First-principles data

HSE predicts that the (010) surface of ScRh6Ga5 (Cmmm) (12.8 Å film) has a work function of 4.85 eV.

r²SCAN gives MgHgCd6S4Se4 (Pm, monoclinic) a hole mass (harmonic mean over directions) of 0.341 m_e and an energy of mixing from HgCd3S2Se2 and MgCd3S2Se2 in the R3m structure of 0.487 meV/atom.

evGW0@r2SCAN predicts that K2Pt(111) surface (Fm-3m, cubic) (8.6 Å film) has a calculated band gap of 3.02 eV.

r²SCAN predicts that CuNi2In (Cmcm, orthorhombic) has a reflectance at 589 nm of 57.17 %, a refractive index at 589 nm of 2.388, an extinction coefficient at 589 nm of 3.290, a refractive index at 193 nm of 1.403 and an extinction coefficient at 193 nm of 1.967.

HSE12 predicts that AgGa2AsSe2(100) surface (I-4m2, tetragonal) (10.0 Å film) has an ionization potential of 4.70 eV.

AM05 gives a Ti-for-Cd substitution in wurtzite cadmium selenide (25% Ti) a net spin moment of the cell of 1.959 μB and a largest spin moment on one atom of 1.556 μB.

GGA-PBEsol gives a (100) film of KGeF3 (about 14 Å thick (on the ordered crystal's own axes), with Cs for the outermost K) an ionization potential of 4.53 eV.

PET-OMat-S (machine-learned potential) predicts that Pt4SnGe3Se4 (P1, triclinic) has a formation energy of -0.54 eV per atom.

OFR2 predicts that PtPd5As (P4/mmm) has a calculated band gap of 0.00 eV.

PET-OMAD-S+D3(BJ) (machine-learned potential) gives CdTe (cadmium telluride) (I4/m, tetragonal) a volume of 38.8 Å³ per atom. Experiment gives CdTe (F-43m) a volume of 34.01 Å³/atom (diffraction).

PBEsol+D3 gives Cd2HgSeTe2(010) surface (Cmc21, orthorhombic) (7.8 Å film) an electron affinity of 4.12 eV.

r²SCAN predicts that a sheet of NiSe (nickel selenide) (R-3m, rhombohedral) (4 layers) has a density of states within about 0.2 eV of the Fermi level of 0.735 states/eV per atom.

GGA-PBEsol gives a neutral Cu interstitial defect in Ba2TiSnO6 (Fm-3m, cubic) (30-atom cell) (remark: doubtful: the moment doesn't fit the electron count, so bands are partly filled on this k-mesh) a net spin moment of the cell of 0.782 μB and a largest spin moment on one atom of 0.232 μB.

LDA gives a neutral Se vacancy in a sheet of Hf5S8Se2 (30-atom cell, from the pure elements) (remark: doubtful: it includes the strain energy of another functional's geometry) a formation energy of 3.45 eV.

GGA-PBEsol gives a neutral O vacancy (site 4 of 5) in Ca2VMnO7 (Cm) (33-atom cell) (remark: doubtful) a calculated widest gap near the Fermi level of 1.238 eV.

r²SCAN gives the (010) surface of ZrTiN2 (C2/m) (4.7 Å film) a surface energy of 2.92 J/m².